## NaAuZn2Sn in I4mm
SevenNet-l3i5 (machine-learned potential) results
remark: without LO-TO splitting
ω_max(Γ): 148 cm^-1

## NbSi2 in Cmcm
HSE06 results
remark: without LO-TO splitting
ω_max(Γ): 446 cm^-1

## Ag2PbCdCl6 in No. 146
PBEsol results
remark: without LO-TO splitting
ω_max(Γ): 243 cm^-1

## Co2B in No. 140, external pressure of 8 GPa
HSE06 results
remark: without LO-TO splitting
ω_max(Γ): 546 cm^-1

## BaAs2B2O7 in R32
PBEsol results
remark: without LO-TO splitting
ω_max(Γ): 1180 cm^-1

## Ni2B in No. 140, under biaxial strain of -1% in the (001) plane
r²SCAN results
remark: without LO-TO splitting
ω_max(Γ): 514 cm^-1

## L10 NiFe in No. 123, +1.5% equibiaxial strain in (110), other strain components zero
SevenNet-l3i5 (machine-learned potential) results
remark: without LO-TO splitting
ω_max(Γ): 211 cm^-1

## KNbO3 in P4mm, +2% uniaxial strain along [001]
r2SCAN+D3(BJ)-ATM results
remark: without LO-TO splitting
ω_max(Γ): 645 cm^-1
experiment: unstrained KNbO3 (orthorhombic perovskite, Amm2): highest zone-centre phonon = 602 cm⁻¹ (ceramic, 300 K, Raman scattering)

## Lu2Ge2O7 in C2/m, on the lattice of Lu2Si2O7
PBEsol results
remark: without LO-TO splitting
ω_max(Γ): 1006 cm^-1

## Ta2Co3Cu in R-3m, +6.75% shear strain between [0001] and [1-100]
EAM (force field) results
remark: without LO-TO splitting
ω_max(Γ): 419 cm^-1

## wurtzite CdS in P63mc, -1.5% uniaxial strain along [1-100]
r²SCAN results
remark: without LO-TO splitting
ω_max(Γ): 297 cm^-1
experiment: CdS (F-43m): highest zone-centre phonon = 246 cm⁻¹ (film, 4.1 nm, 100 K, in situ resonant Raman)

## BaAuP in No. 109
PBEsol results
remark: without LO-TO splitting
ω_max(Γ): 281 cm^-1

## Sn4PbGeSi2 in No. 8
PBEsol results
remark: without LO-TO splitting
ω_max(Γ): 360 cm^-1

## SrMgSn3 in No. 119
r²SCAN results
remark: without LO-TO splitting
ω_max(Γ): 186 cm^-1

## PbSiC in No. 8
PBEsol results
remark: without LO-TO splitting
ω_max(Γ): 1654 cm^-1

## Mg2Zn3STe4 in No. 160
r²SCAN results
remark: without LO-TO splitting
ω_max(Γ): 361 cm^-1